delafossite PdCoO2, Rh at the Co position, 1 in 7 | rMS-RPBEl | density of states within about 0.4 eV of the Fermi level: 0.180 states/eV per atom
Dy4Ir7Ge6 (space group Im-3m), neutral Ge vacancy, 34-atom cell | PBEsol | density of states within about 0.4 eV of the Fermi level: 1.559 states/eV per atom | spin polarisation near the Fermi level: -70.52 % | net spin moment of the cell: 39.95 μB | largest spin moment on one atom: 4.789 μB
tetragonal Au5 In1 Mn1 (space group P4/mmm), neutral Mn vacancy, 28-atom cell | r²SCAN | density of states within about 0.4 eV of the Fermi level: 0.359 states/eV per atom | spin polarisation near the Fermi level: -7.07 % | net spin moment of the cell: 14 μB | largest spin moment on one atom: 4.484 μB
monoclinic Ga4 Pd4 Y3 (space group C2/m), Pb at the Ga position, 1 in 12 | HISS | density of states within about 0.4 eV of the Fermi level: 0.419 states/eV per atom
tetragonal Cu2 Mn2 N1 (space group P4/mmm) | r²SCAN | density of states within about 0.4 eV of the Fermi level: 0.482 states/eV per atom | spin polarisation near the Fermi level: -61.26 % | largest spin moment on one atom: 3.999 μB | energy of mixing from Cu4N and Mn4N in the Pm-3m structure: 48.55 meV/atom
cubic Al12 W1 (space group Im-3), Ti at the Al position, 4.17% Ti | HSE06 | density of states within about 0.4 eV of the Fermi level: 0.303 states/eV per atom
cubic Co1 Ga1 Sn1 (space group F-43m) | WC | density of states within about 0.4 eV of the Fermi level: 0.707 states/eV per atom
TiRh3 (space group Pm-3m), Ge substituting for Ti, 1 in 8 | r2SCAN+SOC | density of states within about 0.4 eV of the Fermi level: 0.802 states/eV per atom
orthorhombic N3 Ti5 V1 (space group Cmmm), S at the N position (site 4 of 4), 1 in 12 | HSE06 | density of states within about 0.4 eV of the Fermi level: 0.384 states/eV per atom
orthorhombic Al1 Au1 Ga1 Mn1 Rh2 Ti2 (space group I2_12_12_1) | r2SCAN+rVV10 | density of states within about 0.4 eV of the Fermi level: 0.376 states/eV per atom | energy of mixing from Ti2MnRh2AuGa2 and Ti2MnRh2AuAl2 in the P-4m2 structure: -0.562 meV/atom
EuPt2 (space group Fd-3m) | r²SCAN | density of states within about 0.4 eV of the Fermi level: 2.349 states/eV per atom | spin polarisation near the Fermi level: 78.35 % | largest spin moment on one atom: 6.497 μB; vs lab value: ordered moment 7 μB (single crystal, for Eu, magnetization)
YbRu2Si2 (space group I4/mmm) | optB86b-vdW | density of states within about 0.4 eV of the Fermi level: 0.419 states/eV per atom
monoclinic Ge1 Si6 Sn3 (space group Cm), neutral Si vacancy (site 5 of 6), 30-atom cell | PBEsol | density of states within about 0.4 eV of the Fermi level: 0.231 states/eV per atom
Zr3AlN (space group Cmcm), Pb substituting for Zr (14-fold site), 5.56% Pb | r2SCAN+rVV10 | density of states within about 0.4 eV of the Fermi level: 0.554 states/eV per atom
cubic Al1 Cu1 Pt1 Ti1 (space group F-43m), neutral interstitial H atom, 32-atom cell | HSE06 | density of states within about 0.4 eV of the Fermi level: 0.161 states/eV per atom
tetragonal Mo2 Si8 Ti1 W1 (space group P4/mmm), Ag at the Mo position, 1 in 8 | PBEsol | density of states within about 0.4 eV of the Fermi level: 0.258 states/eV per atom
rhombohedral F3 Pd1 (space group R-3c) | LDA | density of states within about 0.4 eV of the Fermi level: 0.568 states/eV per atom
rhombohedral Ag1 Ga1 Te2 (space group R3m), Sb at the Te position (next to 1 Ag and 3 Ga), 1 in 14 | HISS | density of states within about 0.4 eV of the Fermi level: 0.168 states/eV per atom
trigonal B1 Ge2 Mn6 (space group P31m) | AM05 | density of states within about 0.4 eV of the Fermi level: 0.858 states/eV per atom | spin polarisation near the Fermi level: 8.59 % | largest spin moment on one atom: 2.827 μB
hexagonal Ru1 Sc6 Se2 (space group P-62m) | MS-B86bl | density of states within about 0.4 eV of the Fermi level: 0.935 states/eV per atom
tetragonal Si1 W2 (space group I4/mcm), Sn at the Si position, 1 in 8 | HSE06 | density of states within about 0.4 eV of the Fermi level: 0.448 states/eV per atom
monoclinic B4 Co3 Fe5 (space group Cm), Zn at the Fe position (site 4 of 5), 1 in 15 | r2SCAN+rVV10 | density of states within about 0.4 eV of the Fermi level: 0.501 states/eV per atom | spin polarisation near the Fermi level: -50.83 % | net spin moment of the cell: 44.03 μB | largest spin moment on one atom: 2.674 μB
trigonal Al1 Co2 Si2 (space group P-3m1), vanadium at the Al position, 1 in 6 | r²SCAN | density of states within about 0.4 eV of the Fermi level: 0.293 states/eV per atom
monoclinic Hf2 In1 Te4 (space group P2/m), Ti at the Hf position (site 1 of 2), 1 in 8 | HSEsol | density of states within about 0.4 eV of the Fermi level: 0.370 states/eV per atom
cubic Bi1 O6 Sn1 Sr2 (space group Fm-3m) | LDA | density of states within about 0.4 eV of the Fermi level: 0.105 states/eV per atom
tetragonal Nb1 Rh1 (space group P4/mmm), Mn at the Nb position, 1 in 16 | r2SCAN+rVV10 | density of states within about 0.4 eV of the Fermi level: 0.729 states/eV per atom
orthorhombic Cu5 In1 (space group Cmmm), Zn at the Cu position (site 1 of 3), 1 in 30 | OFR2 | density of states within about 0.4 eV of the Fermi level: 0.306 states/eV per atom
trigonal Ba2 Ga3 Mg6 (space group P31m) | r²SCAN | density of states within about 0.4 eV of the Fermi level: 0.630 states/eV per atom
monoclinic B8 Cr1 W7 (space group C2) | BEEF-vdW | density of states within about 0.4 eV of the Fermi level: 0.387 states/eV per atom | energy of mixing from CrB and WB in the I41/amd structure: 4.110 meV/atom
CuAuO2 (space group P63/mmc), S substituting for O, 1 in 16 | BEEF-vdW (remark: doubtful: the run may have ended in a false, metastable or unconverged electronic or spin state) | density of states within about 0.4 eV of the Fermi level: 0.819 states/eV per atom | spin polarisation near the Fermi level: 0.00 % | net spin moment of the cell: 0.124 μB | largest spin moment on one atom: 0.022 μB
tetragonal La4 Se3 Sn1 (space group I4/mmm), In at the Sn position, 1 in 4 | PBEsol | density of states within about 0.4 eV of the Fermi level: 0.483 states/eV per atom
Sc2IrAl (space group Fm-3m) | r2SCAN+SOC | density of states within about 0.4 eV of the Fermi level: 0.349 states/eV per atom